{"formula": "MoSi2-type CuHf2", "xc": "rVV10", "mean atomic volume [Å³ per atom]": 19.0, "expt.": "volume 18.64 Å³/atom (diffraction)"}
{"formula": "Tl4PbTe3", "sg": "I4/mcm", "xc": "rVV10", "mean atomic volume [Å³ per atom]": 34.3, "expt.": "volume 31.96 Å³/atom (diffraction)"}
{"formula": "argutite (germanium(IV) oxide)", "xc": "r2SCAN+D3", "cell length a [Å]": 4.398, "unit-cell edge length c [Å]": 2.866, "expt.": "a = 4.4, c = 2.87 Å (C4 (rutile) type)"}
{"formula": "alpha-GeTe", "sg": "R3m", "xc": "r2SCAN0", "calculated energy band gap [eV]": 1.28, "expt.": "band gap 0.6 eV (distorted rock salt)"}